rhombohedral AgIr2LiO6 in R3 (+2% [11-20] uniaxial strain, lateral dimensions fixed) was studied in BEEF-vdW, where its calculated band gap Eg equals 0.0 eV.
tetragonal Bi2PbMg in P4/mmm was studied in rSCAN, where its N(E) within ~0.2 eV of EF equals 0.446 states/eV per atom and its mean magnitude of the group velocity on the Fermi surface equals 9.039 10⁵ m/s.
Within r2SCAN, monoclinic VSi4C4Sn in Cm (at the lattice parameters of PbSi4C4Sn) is found to have a calculated band gap Eg of 0.3 eV.
Within HSE06, monoclinic Ag2Na2Rb2SbP in Pm is found to have a calculated band gap Eg of 1.3 eV.
Within r2SCAN, tetragonal Au2ZrSc3 in P4/mmm is found to have a cell volume per atom of 21 A^3/atom.
Within PBEsol, HfSeI2 in R3m (remark: doubtful: it relaxed to a cell whose proportions differ from the given one's by over 8%) is found to have a formation energy from the elements of -0.6 eV/atom.
Within PBEsol, beta-CuCNS in R3m is found to have a c33 of 236.1 GPa, a c44 of 8.72 GPa, a ν_VRH of 0.365, an aggregate compressional wave velocity VP of 5.146 km/s, a shear sound speed (polycrystalline) of 2.374 km/s and a Debye temperature ΘD from the average sound velocity of 311.5 K.
Within HSE06, trigonal PtMo2S6 in P-3m1 (at the lattice parameters of Zr2PtS6) is found to have a N(E) within ~0.2 eV of EF of 0.215 states/eV per atom.
monoclinic WVNbTaTe8 in Cm was studied in optB88-vdW, where its N(E) within ~0.4 eV of EF equals 0.574 states/eV per atom, its spin polarisation near the Fermi level equals -5.15 % and its maximum local spin moment equals 1.138 Bohr magnetons.
Within HSE06, orthorhombic HgMgTe2 in Pmn21 is found to have a volumetric mass density of 5.775 g/cc and a mean nearest-neighbour distance of 2.807 Å.
Experiment gives unstrained Tl2SnCl6 (Fm-3m) a refractive index of 1.886 (powder, at 589 nm, grain immersion in white light). cubic thallium hexachlorostannate in Fm-3m (+1.5% (001) biaxial strain, out-of-plane dimension fixed) was studied in PBEsol, where its lowest zone-centre optic mode frequency (negative when imaginary) equals -36.30 cm⁻¹, its relative permittivity εr (electronic contribution, averaged over directions) equals 3.924 and its long-wavelength index of refraction (isotropic average) equals 1.981.
Within LDA, HfRhPdZn in I-4m2 is found to have a calculated band gap Eg of 0.0 eV.